Calculated properties

Calculations on the (100) tetragonal In3AsSb2 surface in I-4m2 (6.8 Å thick film) with LAK yield a calculated band gap of 0.40 eV.

Calculations on monoclinic BiSbSeTe2 in C2/m with r²SCAN+rVV10 (remark: doubtful: the gap is so narrow that the bands may be crossed or inverted) yield a calculated band gap of 0.04 eV.

Calculations on a 2D sheet of tetragonal SiS2 in P42/nmc (number of layers: 1) with rSCAN yield a calculated band gap of 2.06 eV.

Calculations on CdZnS2 in R3m with WC yield a calculated band gap of 1.41 eV.

Calculations on a sheet of In4Se3S in Pm (2 layers) with PBEsol+D3(BJ) yield a calculated band gap of 1.14 eV.

Calculations on a sheet of SnSSe in Cm (2 layers) with r²SCAN+D3(BJ) yield a calculated band gap of 1.16 eV. Experimentally, SnSSe (alloy, P-3m1) has a band gap of 1.59 eV (nanostructure, diffuse reflectance).

With r²SCAN+D3(BJ)-ATM, we obtain for the (11-20) hexagonal Y2O3 surface in P-3m1 (11.0 Å thick film) a calculated band gap of 3.26 eV. Experimentally, bulk Y2O3 (Ia-3) has a band gap of 5.6 eV (approximate).

With DFT-r2SCAN, we obtain for the (100) monoclinic Hf3CN2 surface in C2/m (4.9 Å thick film) a calculated band gap of 0.00 eV.

Calculations on the (10-10) wurtzite GaP surface (10.0 Å thick film) with HSE06@PBE yield a calculated band gap of 2.13 eV. As measured, GaP (P63mc) has a band gap of 2.19 eV (nanostructure, film, 10 K, photoluminescence excitation).

Calculations on monoclinic HgInAlO4 in Cm with HSE06@PBE yield a calculated band gap of 1.43 eV.

Calculations on SiGeO4 in P63mc with DFT-PBEsol yield a calculated band gap of 3.98 eV.

Calculations on a sheet of HfPt3S3Se5 with WC yield a calculated band gap of 0.44 eV.

Calculations on trigonal ordered ZnS0.5Te0.5 in P3m1 with DFT-HSE06 yield a calculated band gap of 1.29 eV. As measured, ZnS0.5Te0.5 (alloy) has a band gap of 2.36 eV.

With PBEsol0, we obtain for alpha-NaS a calculated band gap of 2.57 eV.

Calculations on TiP-type HfAs in P63/mmc with DFT-r2SCAN yield a calculated band gap of 0.00 eV.

With PW91, we obtain for the (11-20) rhombohedral InGaPAs surface in R3m (4.1 Å thick film) a calculated band gap of 1.82 eV.

Calculations on Al2SbAs in P-4m2 with RPBE yield a calculated band gap of 0.74 eV.

With HSE06@PBE, we obtain for a sheet of YLuCl6 in C2 (1 layer) a calculated band gap of 6.69 eV.

Calculations on rhombohedral ordered Sn0.25Si0.75C in R3m with DFT-PBE yield a calculated band gap of 0.58 eV.

With DFT (LDA), we obtain for ZrTiNbN3 in C2 a calculated band gap of 0.00 eV.

With DFT-PBE, we obtain for the (100) surface of Ti2SiGe3 in C2 (6.4 Å film) a calculated band gap of 0.00 eV.

Calculations on a 2D sheet of trigonal GeBrI in P3m1 (number of layers: 1) with HSE06@PBE yield a calculated band gap of 3.13 eV.

With DFT-PBEsol, we obtain for Si a calculated band gap of 0.47 eV. Experimentally, it has a band gap of 1.12 eV (diamond cubic, 300 K, absorptance spectroscopy with Tauc analysis).

Calculations on CsRb3Se6 in Cm with HSE06@PBE yield a calculated band gap of 1.45 eV.

Calculations on rhombohedral SbAsI6 in R3 with GW (G₀W₀@PBEsol) yield a calculated band gap of 2.66 eV.

With DFT-PBE, we obtain for Cu3Zn2Pd in P-3m1 a calculated band gap of 0.00 eV.

Calculations on the (11-20) trigonal InGaNAs surface in P3m1 (7.5 Å thick film) with r²SCAN+rVV10 yield a calculated band gap of 0.81 eV.

With PW91, we obtain for the (100) orthorhombic VSnO4 surface in Cmmm (13.0 Å thick film) a calculated band gap of 0.35 eV.

Calculations on the (010) monoclinic ordered GeS0.5Te0.5 surface in Cm (10.0 Å thick film) with DFT-HSE06 yield a calculated band gap of 0.89 eV.

Calculations on a 2D sheet of rhombohedral BiSbS3 in R3m (number of layers: 1) with DFT (LDA) yield a calculated band gap of 0.76 eV.

Calculations on a (001) film of TiO2 (about 9 Å thick, with Se for the outermost O) with DFT-r2SCAN yield a calculated band gap of 1.93 eV.

Calculations on monoclinic Bi2Sb2Se3TeS2 in Cm with DFT-HSE06 yield a calculated band gap of 0.57 eV.